Simulation summary

indium gallium sulfide InGaS2 [P6_3mc] by DD-RSH-CAM with spin-orbit coupling -> computed band gap 2.4 eV
SiICl2 [C2/m] by HSE06 -> computed band gap 4.6 eV
cobalt zirconium sulfide CoZr2S4 [Cm] by r²SCAN -> volume 19 Å³/atom
MnTeO4 [I41md] by r2SCAN+U (remark: the magnetic order is undecided) -> largest atomic moment 3.86 μB, magnetisation 0.76 T, size of the spin polarisation at Fermi level 41 %, lead of parallel spins over the best other order 3.7 meV per magnetic atom
lithium thulium fluoride LiTmF4 [P4/nbm] by HSE06 (remark: 4f levels left out) -> computed least direct gap 10.01 eV
Ge4TeSe3 [Pm] by HSE06 -> computed least direct gap 0.35 eV
cobalt manganese fluoride Co3MnF12 [P-1] by HSE06 -> net moment 0.0 μB/atom
KSrBi [P4/nmm], start: HSE06 by GW (G0W0@HSE06) -> computed band gap 1.7 eV
sodium tin bromide Na2Sn3Br8 [C2/m] by r2SCAN+rVV10 -> computed band gap 0.7 eV
TaVBe [Imma] by r²SCAN -> density 10.00 g/cm³, energy above competing phases 119 meV/atom, cohesive energy 5.55 eV/atom, states at Fermi level 0.71 per eV per atom
RbBiMgPdO6 [P6_322] by r2SCAN+rVV10 -> volume 17 Å³/atom
NaFePO5 [P-1] by r2SCAN+U -> volume 12 Å³/atom
Na2FeO(PO4) [Pbcn] by r²SCAN -> energy of formation -2.2 eV/atom
Ga2SiBr6 [P-1] by r2SCAN+D4 -> density 3.46 g/cm³
Nb2Mn3Fe intermetallic [Ama2] by r²SCAN -> largest atomic moment 2.90 μB, magnetisation 0.00 T, size of the spin polarisation at Fermi level 0.0 %, lead of parallel spins over the best other order -70 meV per magnetic atom
sodium barium copper oxide NaBa2CuO3 [P4/mmm] by r²SCAN -> density 5.05 g/cm³, energy above competing phases 28 meV/atom
BaZnOSe [P6_3mc] by r²SCAN -> bulk modulus 56 GPa
Zr2FeCo3 intermetallic [R-3m] by PBE -> net moment 0.5 μB/atom
calcium manganese oxide Ca2Mn3O8 [C2/m] by a Pourbaix diagram (r2SCAN+U, with tabulated energies of ions and oxides) -> largest share of its atoms other than O and H that dissolve or leave as gas at pH 14 from 0.6 to 1.5 V 100 %, volume of the solids with oxygen that it turns into where it is least stable at pH 14 from 0.6 to 1.5 V, over its own 0.0, largest driving force to decompose in water at pH 14 from 0.6 to 1.5 V 0.10 eV per atom
LuHf3Ti2 intermetallic [P-62m] by r²SCAN -> net moment 0.0 μB/atom
lithium manganese iron oxide Li2Mn3Fe2O10 [Cm] by r2SCAN+U -> volume 9 Å³/atom
YAu4 intermetallic [I4/m] by r²SCAN -> net moment 0.0 μB/atom
cubic CaZrF6 [Fm-3m] by r2SCAN0 -> computed least direct gap 10.69 eV, density 2.65 g/cm³, energy above competing phases 31 meV/atom
CsVOF3 [P4bm] by r2SCAN+rVV10 -> density 4.49 g/cm³, energy above competing phases 35 meV/atom, cohesive energy 4.97 eV/atom